DFT results

Compound	Symmetry	Case	Functional	Remark	Result	lab value
Au₄HfMn (101)	P4/mmm	9.6 Å thick film	MS-B86bl	-	density of states within about 0.2 eV of the Fermi energy 0.511 states/eV per atom; spin polarization P close to the Fermi level -11.94 %; max. atomic spin moment ms 4.201 Bohr magnetons	-
FeMn₁₂NiPd₂	Amm2	-	r²SCAN	-	calculated energy gap 0.00 eV	-
Cu2In2SiS6	Cc	neutral In-on-Si antisite, 44-atom cell, from the pure elements	LDA	doubtful: it includes the strain energy of another functional's geometry	energy of formation 1.90 eV	-
Mo₈V₃ (100)	C2/m	14.1 Å thick film	SevenNet-l3i5 (machine-learned potential)	-	E_surf 2.97 J m⁻²	-
C₅V₂Zr₃	C2/m	-	r²SCAN	-	a-axis lattice constant 10.56 Å; unit cell dimension b 3.193 Å; c-axis length 7.757 Å	-
Zr4InTe8	R-3m	neutral In-on-Te antisite (3-fold site), 26-atom cell, from the pure elements	GGA-PBEsol	-	energy of formation 2.40 eV	-
AlSn₂Zr₅	C2/c	neutral zirconium-on-aluminum antisite defect, 32-atom supercell	HSE	-	density of states within about 0.4 eV of the Fermi energy 0.761 states/eV per atom	-
half-Heusler VRuSb	F-43m	Os substituting for Ru, 1 in 8	HSE	-	substitutional energy 0.44 eV	-
BaRu4Sb12	Im-3	Fe substituting for Ru, 1 in 8	GGA-PBEsol	-	density of states within about 0.4 eV of the Fermi energy 0.604 states/eV per atom; spin polarization P close to the Fermi level -11.80 %; net spin magnetization integrated over the cell 1.089 Bohr magnetons; max. atomic spin moment ms 0.974 Bohr magnetons	-
Ag₇AuGe₂Sb	Cm	-	GGA-PBEsol	-	polycrystalline transverse sound velocity 1.355 km/s; Debye temperature ΘD from the average sound velocity 175.9 K	-
tin monosulfide (100)	I4/m	11.1 Å thick film	LAK	-	CBM depth below vacuum 3.68 eV	SnS (orthorhombic (GeS-type, Pnma)): electron affinity = 3.78 eV ((100) face, photoemission plus optical absorption)
GaNY₃	R3̄m	-	r2SCAN+rVV10	-	density of states within about 0.4 eV of the Fermi energy 0.360 states/eV per atom	-